Computed values

* Zr3Ag (space group Pm-3m), (001) biaxial strain, ε = -1.5%: r2SCAN meta-GGA (remark: without LO-TO splitting) highest-frequency Γ mode without LO–TO splitting 193 cm-1
* ordered Ge0.5Si0.5O2 (space group P321), (0001) biaxial strain, ε = -2.4%: rigid-ion Morse (force field) V/N 17.5 Å3/atom
* LaPd2Ge2 (space group I4/mmm), under an applied pressure of 6 GPa: DFT (PBE) minimum optical phonon frequency ω_min at the Γ point (imaginary modes negative) 59.60 cm-1
* AuAsTe2 (space group P3m1): SevenNet-0 (machine-learned potential) (remark: doubtful: it relaxed to a cell whose proportions differ from the given one's by over 8%) single-crystal elastic constant C11 43.39 GPa, single-crystal elastic constant C12 51.12 GPa, single-crystal elastic constant C13 29.78 GPa, single-crystal elastic constant C33 29.49 GPa, single-crystal elastic constant C44 7.27 GPa
* TaW2MoS8 (space group P-6m2), (0001) biaxial strain, ε = -0.5%: PBE+D3(BJ) perpendicular strain ε⊥ along the (0001) normal 0.144 %
* WZ gallium arsenide, uniaxial strain ε = -0.75% along [0001]: DFT (PBEsol) cell parameter a 4.016 Å, lattice constant c 6.558 Å, density ρ 5.244 g/cm^3, mean nearest-neighbour distance 2.459 Å, shortest As–neighbor distance in the first coordination shell 2.459 Å, longest As bond length in the first coordination shell 2.461 Å; vs experiment: unstrained GaAs (F-43m): density 5.31 g/cm³ (crystalline); unstrained GaAs (P63mc): a = 3.989, c = 6.564 Å (powder)
* GaAlP2 (space group P-4m2): MACE-MPA-0 (machine-learned potential) minimum optical phonon frequency ω_min at the Γ point (imaginary modes negative) 87.10 cm-1
* ordered MgHf0.5Zr0.5O3 (space group P4/mmm): DFT (PBEsol) V/N 13.3 Å3/atom
* Ti2S3Te (space group P3m1), +2% biaxial strain in the (0001) plane, other dimensions held: PBE+D3(BJ) mean nearest-neighbour distance 2.498 Å, shortest S–neighbor distance in the first coordination shell 2.382 Å, longest S bond length in the first coordination shell 2.475 Å
* Cs2SnBrI5 (space group I4mm): vdW-DF (remark: doubtful: the gap is so narrow that the bands may be inverted) hole eff. mass (directional harmonic avg.) 0.914 m_e
* ordered In0.75Ga0.25Se0.5S0.5 (space group P3m1), (0001) biaxial strain, ε = +4.5%: rev-vdW-DF2 V/N 28.7 Å3/atom
* FeNiSi2O6 (space group R-3), (0001) biaxial strain, ε = -1%: DFT (PBE) mean density of states in a window of roughly ±0.2 eV centred on EF 0.472 states/eV per atom, spin polarization around the Fermi energy -100 %, maximum local spin moment 3.708 μB, strain energy Es 2.043 meV per atom, mean in-plane stress σ∥ (positive = tensile) -2.854 GPa
* CdSnSe2 (space group P4mm): rVV10 V/N 28.7 Å3/atom
* MgZn2O3 (space group P3m1), P3m1 order with 33% unlike pairs: MACE-MPA-0+D3(BJ) (machine-learned potential) energy relative to the P63mc ordering -1.229 meV per atom
* HfTi7Si8 (space group Pmmm), +1.6% uniaxial strain along [010]: DFT (PBEsol) mean density of states in a window of roughly ±0.4 eV centred on EF 0.575 states/eV per atom, strain energy Es 1.708 meV per atom, stress along the uniaxial loading direction (positive for tension) 2.701 GPa
* LuPrSn6 (space group P4/mmm), (001) biaxial strain, ε = +1.6%: SevenNet-0 (machine-learned potential) V/N 26.9 Å3/atom
* ordered CdSe0.5Te0.5 (space group P3m1), (0001) biaxial strain, ε = -1.6%: PBE+D3 (remark: without LO-TO splitting) highest-frequency Γ mode without LO–TO splitting 180 cm-1
* L12 PtNi3 (space group Pm-3m): PET-OMat-S (machine-learned potential) ΔEf -0.07 eV atom⁻¹
* Ag2CrO4 (space group Cmcm), on the lattice of Na2CrO4: DFT-LDA hole eff. mass (directional harmonic avg.) 1.222 m_e
* In6P5As (space group C222), +1.2% biaxial strain in the (001) plane: DFT-LDA (remark: doubtful: the gap is so narrow that the bands may be crossed or inverted) calculated bandgap 0.04 eV
* Mn2CuAl (space group Pmmm): r2SCAN+rVV10 net magnetic moment μ 1.61 μB per atom
* Fe2PtCo (space group I4/mmm): DFT (PBEsol) mean density of states in a window of roughly ±0.2 eV centred on EF 1.034 states/eV per atom, average vF 3.209 10⁵ m/s, spin polarization around the Fermi energy -39.78 %, maximum local spin moment 2.640 μB, directionally averaged bare plasma frequency 5.853 eV, intraband plasma frequency ωp (E ∥ ab) 6.100 eV
* Sc3AlN4 (space group R-3m): DFT (PBEsol) ΔEf -1.87 eV atom⁻¹
* HfTi5C2N2 (space group C2): revTPSS (remark: doubtful: it includes the strain energy of another functional's geometry) ΔEf -1.16 eV atom⁻¹